Simulation summary

| Formula | Symmetry | Case | measured | Theory | Remark | Result |
|---|---|---|---|---|---|---|
| NaIn3 intermetallic | Pm-3m | - | - | rSCAN | doubtful: the k-mesh, or the interpolation on it, may be too coarse | density of states N(E) averaged over approximately EF ± 0.2 eV 0.485 states/eV per atom |
| magnesium telluride (MgTe) | F-43m | - | band gap = 3.4 eV (zincblende, direct, low temperature) | AM05 | - | calculated minimum direct band gap 2.327 eV |
| ordered PbGeSe1.5Te0.5 | Pm | - | - | rev-vdW-DF2 | - | density 6.699 g/cc; nearest-neighbor distance averaged over all atoms 2.795 Å; a-axis length 4.457 Å; b-axis lattice constant 4.207 Å; lattice parameter c 12.22 Å; conventional unit-cell parameter β 91.98 deg |
| strontium bismuth niobium telluride (Sr2BiNbTe6) | P-3m1 | - | - | MACE-MPA-0 (machine-learned potential) | - | volume 37.3 Å^3/atom |
| rhenium molybdenum sulfide (ReMoS4) | - | 2D sheet | - | MS2 | - | density of states N(E) averaged over approximately EF ± 0.2 eV 0.477 states/eV per atom |
| indium scandium telluride (InScTe3) | Cc | - | - | MACE-MPA-0 (machine-learned potential) | doubtful: it relaxed to a cell whose proportions differ from the given one's by over 8% | ΔEf -0.73 eV per atom |
| ScInN2 | P4/mmm | - | - | SevenNet-0 (machine-learned potential) | - | Voigt–Reuss–Hill shear modulus 91.71 GPa; E_Hill 236.1 GPa; elastic stiffness constant C11 314.2 GPa; elastic stiffness constant C12 94.51 GPa; elastic stiffness constant C13 136.7 GPa; elastic stiffness constant C33 299.1 GPa |
| NiIn4 intermetallic | Ccce | +2% biaxial strain in (001), no Poisson relaxation | - | DFT-PBE | - | density of states N(E) averaged over approximately EF ± 0.4 eV 0.494 states/eV per atom |
| ordered K0.5Li0.5TaO3 | R3m | - | - | SevenNet-l3i5 (machine-learned potential) | - | ΔEf -2.64 eV per atom |
| Ti2HfVSi8 | C222 | - | - | LAK | - | density of states N(E) averaged over approximately EF ± 0.4 eV 0.269 states/eV per atom |
| TaWCo3Cu intermetallic | R3m | - | - | MACE-MPA-0 (machine-learned potential) | - | ΔEf 0.01 eV per atom |
| platinum palladium silicide (Pt3Pd3Si2) | Pmmm | - | - | DFT-PBE | - | volume 14.7 Å^3/atom |
| ZnSnO2 | P4/nmm | - | - | rev-vdW-DF2 | - | ΔEf -1.32 eV per atom |
| 3C-SiC | F-43m | (001) plane strained biaxially by +2% | unstrained SiC (F-43m): volume = 10.35 Å³/atom (diffraction) | MS2 | - | volume 10.6 Å^3/atom |
| ordered Ca0.5Sr0.5SnO3 | Fm-3m | - | - | rigid-ion Morse (force field) | - | Voigt–Reuss–Hill shear modulus 93.62 GPa; E_Hill 234.3 GPa; energy relative to the P4/mmm phase 2.01 meV per atom; νH 0.251; aggregate compressional wave velocity VP 6.973 km/s; transverse sound velocity vt of the polycrystalline aggregate 4.019 km/s |
| Cd6SSe5 | C2/m | - | - | PW91 | - | ΔEf -0.54 eV per atom |
| ordered Mg0.5Cd0.25Zn0.25O | P4/mmm | (001) plane strained biaxially by -3% | - | DFT-HSE06 | - | calculated E_gap 1.71 eV |
| GeSi11 | Cm | (001) plane strained biaxially by -1.6% | - | HSE06@PBE | - | calculated E_gap 0.76 eV |
| t-ZrO2 | - | uniaxial [001] strain of +1% | - | DFT-PBEsol | - | strain energy 0.925 meV per atom; tension-positive uniaxial stress 2.784 GPa |
| Fe2NF | R-3m | - | - | DFT-PBEsol | doubtful | ΔEf -0.59 eV per atom |
| ordered AlSe0.5S0.5 | - | 2D sheet, under an in-plane biaxial strain of +6% | - | DFT-HSE06 | - | calculated E_gap 2.46 eV |
| Ag2ZnSnS4 | Pmn21 | - | - | DFT (LDA) | - | direction-averaged hole mass mh (harmonic mean) 0.236 mₑ |
| nickel aluminum arsenide (Ni2AlAs) | Pmc21 | - | - | PW91 | - | density of states N(E) averaged over approximately EF ± 0.2 eV 0.382 states/eV per atom |
| Hf2Pd intermetallic | I4/mmm | in the Hf2Cu lattice | - | RPBE | - | density of states N(E) averaged over approximately EF ± 0.2 eV 0.758 states/eV per atom; Fermi velocity averaged over the Fermi surface 3.831 10⁵ m/s |